Calculated properties

crystal, space group, system, method, remark, result, lab value
antiperovskite InNi₃N, -, "In-site Al (Al_In), site fraction 1/8", HSE06, -, DOS near EF (about ±0.4 eV) 0.196 states/eV per atom, -
CsHO, Cmc2₁, -, HSE12s, -, calculated band gap Eg 5.52 eV, -
In2GeSiO7, Cm, "neutral Ge vacancy, 44-atom cell", RS-DDH, -, calculated widest band gap in the vicinity of the Fermi level 4.101 eV; calculated E_LUMO − E_HOMO 4.101 eV; net spin magnetization integrated over the cell 4 Bohr magnetons; max. atomic spin moment ms 0.933 Bohr magnetons, -
CrKSeTe, R3m, "(11-20) slab, 5.9 Å thick", PBEsol, -, conduction band minimum below the vacuum level 3.46 eV, -
ilmenite-type magnesium metagermanate, -, -, DD-r2SCANH, -, calculated widest band gap in the vicinity of the Fermi level 7.696 eV; calculated E_LUMO − E_HOMO 7.696 eV, "MgGeO3 (Pbca): optical gap = 5.68 eV (polycrystal, 295 K, diffuse reflectance)"
GaZn₂AuBa, I4mm, -, HISS, -, DOS near EF (about ±0.4 eV) 0.384 states/eV per atom, -
TiZr₂C₂, C2/m, "(010) slab, 9.3 Å thick", r²SCAN, -, average nearest-neighbor distance ⟨dNN⟩ 2.166 angstrom; distance between the top and bottom atomic planes of the slab 7.099 angstrom; minimum interatomic distance 2.065 angstrom, -
Ga₃N₂As, P3m1, "Ga-site Cd (Cd_Ga) (site 3 of 6), site fraction 1/18", r²SCAN, -, DOS near EF (about ±0.4 eV) 0.064 states/eV per atom, -
HfPtPd2Te8, P3m1, "neutral Pd vacancy (site 1 of 2), 36-atom cell", r²SCAN, -, average outward movement of the atoms coordinating the defect site 0.014 angstrom; greatest distance moved by any host atom 0.130 angstrom, -
InSiO₃, P-31m, -, SevenNet-l3i5 (machine-learned potential), -, lowest zone-center optical phonon frequency (negative if imaginary) 119.7 cm⁻¹, -
SbTe, P-3m1, "Sb-site Cr (Cr_Sb) (site 3 of 3), site fraction 1/18", PBEsol+DMFT, -, largest lasting magnetic moment of any d shell in the paramagnetic regime 4.067 Bohr magnetons; maximum equal-time d-shell moment 4.192 Bohr magnetons, -
CdZn6O7, C2, "neutral O vacancy (site 2 of 4), 28-atom cell, from the pure elements", r2SCAN+D4, -, defect formation energy 4.24 eV, -
ZnTlCl₃, C2/m, "(001) slab, 14.6 Å thick", PBEsol, -, conduction band minimum below the vacuum level 2.97 eV, -
Rh₂SrAs₂, P2₁/c, -, r2SCAN-L, -, DOS near EF (about ±0.4 eV) 0.430 states/eV per atom, -
Sc2CF2, -, "neutral C vacancy in a sheet, 35-atom cell, from the pure elements", SevenNet-l3i5 (machine-learned potential), -, defect formation energy 2.41 eV, -
Al₃ZnSc₃Ge₂, P-62m, "(10-10) slab, 5.9 Å thick", HSE06, doubtful, workfunction 3.24 eV, -
ZrHf₂O, Pnna, "(100) slab, 8.3 Å thick", HSE06, -, DOS near EF (about ±0.2 eV) 0.605 states/eV per atom, -
NbRu2Al, Fm-3m, "As substituting for Al, 1 in 8", r²SCAN, -, DOS near EF (about ±0.4 eV) 0.553 states/eV per atom, -
ScBi4SbTe9, Cm, "sheet, 2 layers", HSE06+D3(BJ), doubtful, conduction band minimum below the vacuum level 4.58 eV, -
K2MgGeSe4, I-42m, "(100) surface, 11.9 Å film", HSE06, -, calculated band gap Eg 3.20 eV, -
Cu₃Ru₄LaO₁₂, Im-3, "O-site P (P_O), site fraction 1/24", PBEsol, -, DOS near EF (about ±0.4 eV) 0.713 states/eV per atom, -
AuScY₂, Imm2, "(100) slab, 3.6 Å thick", SCAN+rVV10, doubtful: it includes the strain energy of another functional's geometry, surface energy 1.43 J/m^2, -
CoNiCu2, P-6m2, -, r2SCAN+rVV10, doubtful: it includes the strain energy of another functional's geometry, formation energy 0.09 eV/atom, -
TaRhP, Pnma, "(010) surface, 5.6 Å film", r²SCAN, -, calculated band gap Eg 0.00 eV, "bulk TaRhP (C37 (Co2Si type), Pnma): band gap = 0 eV (a metal, no gap)"
Mg6MnGa2, P-62m, -, SevenNet-0 (machine-learned potential), not the ground state, average volume per atom 19.6 Å³/atom, -
ilmenite cadmium metastannate, -, "Sn-site Ru (Ru_Sn), site fraction 1/8", HSE06, -, calculated E_LUMO − E_HOMO 1.252 eV; net spin magnetization integrated over the cell 2 Bohr magnetons; max. atomic spin moment ms 1.621 Bohr magnetons, -
ZnVO3, Cmcm, -, HSE06, -, calculated band gap Eg 3.87 eV, -
AlIn₂N₃, R3, "N-site As (As_N) (site 2 of 4), site fraction 1/24", PBEsol, -, calculated widest band gap in the vicinity of the Fermi level 0.228 eV; calculated E_LUMO − E_HOMO 0.228 eV, -
ZnLaC, C2/m, -, r²SCAN, -, unit cell dimension a 7.736 angstrom; unit-cell edge length b 4.010 angstrom; c lattice constant 8.126 angstrom, -
HfCoSi, P4/nmm, "(100) surface, 9.2 Å film", BEEF-vdW, -, DOS near EF (about ±0.2 eV) 0.701 states/eV per atom, -
PdTi₂Si₂, P4/mbm, "neutral antisite Pd on the Ti sublattice (Pd_Ti), cell size N_atoms = 30", HSE06, "doubtful: the average over energy may be far from the value at the Fermi level itself, and can even change the other way", DOS near EF (about ±0.4 eV) 0.370 states/eV per atom, -
wurtzite BP, P63mc, "Pd substituting for B, 1 in 36", PET-OMat-S (machine-learned potential), -, ΔE_sub 3.06 eV, -